When U2RuC2 in I4/mmm is calculated with DFT-PBEsol, the volume is 14 Å³/atom.

When Sc6AlGaO2 in Fmmm is calculated with hybrid DFT (HSE06), the volume is 17 Å³/atom.

When K2PdNiH6 in P-3m1 is calculated with DFT-PBEsol, the volume is 13 Å³/atom.

When zirconium monosulfide (ZrS) in P4/nmm is calculated with DFT-PBEsol, the volume is 17 Å³/atom. Measurements on ZrS (P4/nmm) find a volume of 19.88 Å³/atom (diffraction).

When PtSn2 in P21/c is calculated with PET-OMAD-S (machine-learned potential), the volume is 23 Å³/atom. In experiments on PtSn2 (Fm-3m), the volume is 22.25 Å³/atom (diffraction).

We ran DFT (r2SCAN) on Co2PdAl3 in P4/mmm and found that its volume is 12 Å³/atom.

We ran SevenNet-l3i5 (machine-learned potential) on Ga3PAs2 in C2/m and found that its volume is 19 Å³/atom.

When CdVO3 in P-1 is calculated with rev-vdW-DF2, the volume is 14 Å³/atom. When CdVO3 (Pnma) is measured, the volume is 13.39 Å³/atom (diffraction).

We ran MACE-MPA-0 (machine-learned potential) on BeCdSnPbAs4 in I-4 and found that its volume is 26 Å³/atom.

We ran SevenNet-0 (machine-learned potential) on VCoSi in R-3m and found that its volume is 14 Å³/atom. When VCoSi (Pnma) is measured, the volume is 12.23 Å³/atom (293 K, diffraction).

When Tl2O in R-3m is calculated with rev-vdW-DF2, the volume is 23 Å³/atom. When it is measured, the volume is 22.51 Å³/atom (diffraction).

We ran DFT-PBEsol on TaMoN in Cm (remark: doubtful: it relaxed to a cell whose proportions differ from the given one's by over 8%) and found that its volume is 12 Å³/atom. When TaMoN (P4/nmm) is measured, the volume is 12.34 Å³/atom (diffraction).

We ran PET-OMAD-S (machine-learned potential) on Ga3NAsSb in Cm and found that its volume is 20 Å³/atom.

We ran SevenNet-l3i5 (machine-learned potential) on CsTiO6I in P312 and found that its volume is 18 Å³/atom.

When Cs4ClF3 in Pm-3m is calculated with DFT-PBEsol, the volume is 31 Å³/atom.

We ran SevenNet-l3i5 (machine-learned potential) on TiNbVSn in F-43m and found that its volume is 17 Å³/atom.

When La5SiTe4 in I4/m is calculated with DFT (r2SCAN), the volume is 34 Å³/atom.

When ScIn3Ga2Al4N10 in C2 is calculated with DFT-PBEsol (remark: doubtful: it relaxed to a cell whose proportions differ from the given one's by over 8%), the volume is 12 Å³/atom.

When MnGeCl4 in C2/m is calculated with DFT (LDA), the volume is 22 Å³/atom.

When Y2Cu2O5 in C2/m is calculated with MACE-MPA-0 (machine-learned potential), the volume is 13 Å³/atom. Measurements on Y2Cu2O5 (Pna21) find a volume of 13.07 Å³/atom (diffraction).

We ran r2SCAN+D3(BJ) on hafnium disulfide (HfS2) in Cmc21 and found that its volume is 22 Å³/atom.

When DyAgCu4 in I-4m2 is calculated with SevenNet-l3i5 (machine-learned potential), the volume is 15 Å³/atom.

We ran SevenNet-0 (machine-learned potential) on 9R-barium germanate and found that its volume is 14 Å³/atom.

When PbHgSn2Se4 in Cccm is calculated with DFT (r2SCAN), the volume is 27 Å³/atom.

When LaAg4Al2 in I4/mmm is calculated with MACE-MPA-0 (machine-learned potential), the volume is 20 Å³/atom.

We ran SevenNet-0 (machine-learned potential) on Ba2CaLa3Ge3Sn3 in C2 and found that its volume is 32 Å³/atom.

We ran DFT-PBEsol on Ir4Rh6Ni3Pt in P1 and found that its volume is 13 Å³/atom.

We ran DFT-PBEsol on Co6HfGe4 in P-6m2 and found that its volume is 12 Å³/atom.

We ran PET-OMAD-S (machine-learned potential) on Y4SeS2 in R-3m and found that its volume is 23 Å³/atom.

We ran DFT (r2SCAN) on Hf2TiO6 in P42/mnm and found that its volume is 12 Å³/atom.

We ran PET-OMAD-S+D3(BJ) (machine-learned potential) on Hg3Se2Te in Cc and found that its volume is 30 Å³/atom.

When WMoGe2 in P-6m2 is calculated with DFT (r2SCAN), the volume is 16 Å³/atom.